Hg2Cd3SeS4 (I-4m2); hybrid DFT (HSE06); calculated least direct gap: 1.04 eV
Sb4SiTe7 (P-3m1, #164); hybrid DFT (HSE06); calculated least direct gap: 0.53 eV; calculated band gap with spin-orbit coupling: 0.12 eV
zircon-type AsHoO4; hybrid DFT (HSE06) (remark: 4f levels left out); calculated least direct gap: 6.07 eV
NiO32Se8Te7 (P1, #1); hybrid DFT (HSE06); calculated least direct gap: 3.73 eV
Cd2HgSTe2 (Imm2, #44); r2SCAN+rVV10; calculated least direct gap: 0.48 eV
Ag2CdSiTe4 (I-42m, #121); HSE06+D3; calculated least direct gap: 1.25 eV; calculated band gap with spin-orbit coupling: 1.01 eV; density: 6.01 g/cm³; energy above competing phases: 18 meV/atom
CuNb3O8 (P2_1/c, #14); hybrid DFT (HSE06); calculated least direct gap: 1.84 eV; calculated band gap with spin-orbit coupling: 1.73 eV [experimental value: smallest direct gap = 1.45 eV (powder, optical absorption edge), band gap = 1.3 eV (300 K)]
GaO6Sr2Ta (I4/m, #87); hybrid DFT (HSE06); calculated least direct gap: 5.74 eV; calculated band gap with spin-orbit coupling: 5.64 eV; density: 7.08 g/cm³; energy above competing phases: -16 meV/atom
HfN2Zn (Pna2_1, #33); hybrid DFT (HSE06); calculated least direct gap: 4.26 eV; calculated band gap with spin-orbit coupling: 3.64 eV; density: 8.37 g/cm³; energy above competing phases: 64 meV/atom
BiLuO4 (P42_12, #90); r2SCANh; calculated least direct gap: 2.07 eV; density: 9.92 g/cm³
BCuHg2Se4 (I-4, #82); HSEsol; calculated least direct gap: 0.79 eV; calculated band gap with spin-orbit coupling: 0.69 eV; density: 7.56 g/cm³; energy above competing phases: 23 meV/atom
O4SnTi (Cmmm, #65); hybrid DFT (HSE06); calculated least direct gap: 3.47 eV; calculated band gap with spin-orbit coupling: 3.47 eV; density: 5.72 g/cm³; energy above competing phases: 34 meV/atom
Ag2CdS3SiTe (Cm, #8); hybrid DFT (HSE06); calculated least direct gap: 1.72 eV
In3LaS6 (P2_1/m, #11); hybrid DFT (HSE06); calculated least direct gap: 1.96 eV; calculated band gap with spin-orbit coupling: 1.91 eV
chalcopyrite As2BeSi; hybrid DFT (HSE06); calculated least direct gap: 1.66 eV; calculated band gap with spin-orbit coupling: 1.54 eV
Ag2HgSiTeSe3 (P1); r2SCAN+rVV10; calculated least direct gap: 1.10 eV
orthorhombic perovskite CaHfO3; hybrid DFT (HSE06); calculated least direct gap: 6.17 eV; calculated band gap with spin-orbit coupling: 6.11 eV
AsO4Sm (I4_1/a, #88); hybrid DFT (HSE06) (remark: 4f levels left out); calculated least direct gap: 6.13 eV
CaO3Si (P2_12_12_1, #19); hybrid DFT (HSE06); calculated least direct gap: 6.81 eV
Na2Re3Se6 (C2/c, #15); hybrid DFT (HSE06); calculated least direct gap: 2.02 eV
LiSe2Sm (I4_1/amd, #141); r2SCAN+rVV10 (remark: 4f levels left out); calculated least direct gap: 1.84 eV
AgCdGaTe3 (I-42d, #122); hybrid DFT (HSE06); calculated least direct gap: 1.20 eV; calculated band gap with spin-orbit coupling: 0.96 eV
Cd6FeO8 (I4/mmm, #139); hybrid DFT (HSE06); calculated least direct gap: 1.38 eV
langbeinite-type Cs2Mg2O12W3; hybrid DFT (HSE06); calculated least direct gap: 6.40 eV; density: 5.30 g/cm³; energy above competing phases: -16 meV/atom
AlCOSc (P6_3mc, #186); hybrid DFT (HSE06); calculated least direct gap: 3.47 eV; density: 3.59 g/cm³; energy above competing phases: -30 meV/atom
BaCoNd2O5 (Immm, #71); r2SCAN+U (remark: 4f levels left out); calculated least direct gap: 2.22 eV
AsCuGeTe (Pca2_1, #29); hybrid DFT (HSE06); calculated least direct gap: 0.37 eV; calculated band gap with spin-orbit coupling: 0.26 eV
Ba2Ag2Te3 (C2/m); hybrid DFT (HSE06); calculated least direct gap: 2.09 eV; calculated band gap with spin-orbit coupling: 1.78 eV
AlNaTe2 (I4/mcm, #140); hybrid DFT (HSE06); calculated least direct gap: 2.07 eV; density: 4.34 g/cm³; energy above competing phases: 14 meV/atom
ordered Ge0.1875Si0.8125 (P1, #1); hybrid DFT (HSE06); calculated least direct gap: 1.42 eV
Sr3SbBO3 (P63/mmc); hybrid DFT (HSE06); calculated least direct gap: 3.02 eV; density: 4.35 g/cm³; energy above competing phases: -54 meV/atom
GeO (P2_12_12_1, #19); hybrid DFT (HSE06); calculated least direct gap: 1.70 eV; calculated band gap with spin-orbit coupling: 1.67 eV